First-principles data

optB88-vdW gives Pt3Zn3Sb2 (Pmm2) (remark: doubtful: it relaxed to a cell whose proportions differ from the given one's by over 8%) a mean density of states in a window of roughly ±0.2 eV centred on EF of 0.368 states/eV per atom.
PBE predicts that 4H-silicon carbide (biaxial ε∥ = +1.6%, (11-20) plane) has an electron band mass of 0.35 mₑ. Experiment gives unstrained SiC (4H, P63mc) an electron mass of 0.36 m_e (300 K).
SevenNet-0+D3(BJ) (machine-learned potential) predicts that SnSiO4 (P2, No. 3) has a lowest Γ-point phonon frequency excluding acoustic modes (imaginary reported as negative) of 40.85 cm⁻¹.
PBE gives Hf3O8 (Cmmm, No. 65) a formation energy of -2.31 eV per atom.
r2SCAN predicts that MgS (P63mc) (-0.5% uniaxial strain along [1-100]) has a calculated bandgap of 4.06 eV.
PET-OMat-S (machine-learned potential) gives Ga3PAsSb (P3m1, No. 156) a B0 of 57 GPa.
EAM (force field) gives Fe4CoPt5 (P4/mmm) a G_VRH of 59.35 GPa, an isotropic Young's modulus in the Voigt–Reuss–Hill (VRH) scheme of 163.2 GPa, an elastic stiffness coefficient c11 of 324.1 GPa, an elastic stiffness coefficient c12 of 146.9 GPa, an elastic stiffness coefficient c13 of 197.1 GPa and an elastic stiffness coefficient c33 of 235.0 GPa.
PBEsol gives In3AlP2Sb2 (R3m) (-0.5% uniaxial strain along [11-20]) a unit-cell edge length a of 4.307 Å, a c lattice constant of 42.63 Å, a density of 4.944 g/cc, an avg. NN distance rNN of 2.607 Å, a min. Sb–1NN distance of 2.668 Å and a largest Sb–ligand distance in the first coordination shell of 2.784 Å.
PBEsol gives rock-salt rubidium chloride (Fm-3m, No. 225) (biaxial ε∥ = +3%, (001) plane) a static εr of 6.3. Experimentally, unstrained RbCl (Fm-3m) has a static permittivity of 4.91.
PBE gives TiTa2HfO8 (Cmmm, No. 65) a mean density of states in a window of roughly ±0.4 eV centred on EF of 0.446 states/eV per atom, a spin polarization ratio near the Fermi energy of 52.19 % and a maximum atom-resolved spin moment of 0.717 μ_B.
rVV10 predicts that a free-standing 2D crystal of Sn3BaO4 (remark: doubtful) has an electron affinity (EA) of 3.67 eV.
PET-OMat-S (machine-learned potential) gives NiCoFe (P3m1, No. 156) (remark: without LO-TO splitting) a top zone-centre optical mode of 269 cm⁻¹.
HSE06@PBE gives Hf2BiKO6 (Amm2, No. 38) a calculated bandgap of 5.20 eV.
PET-OMAD-S (machine-learned potential) gives La3Ge2N3O4 (I-4m2, No. 119) an elastic stiffness coefficient c44 of 95.85 GPa, a VRH Poisson's ratio of 0.279, a longitudinal acoustic velocity (polycrystalline average) of 6.825 km s⁻¹, a S-wave velocity of the polycrystalline material of 3.777 km s⁻¹ and a Debye temperature from elastic constants of 538.6 K.
PBEsol predicts that L12 Zn3Mn (Pm-3m, No. 221) (ferromagnetically ordered) (remark: doubtful: it includes the strain energy of another functional's geometry) has a formation energy of -0.03 eV per atom.
r2SCAN gives FeLaSi (P4/nmm, No. 129) a mean atomic volume of 20.1 Å³ per atom.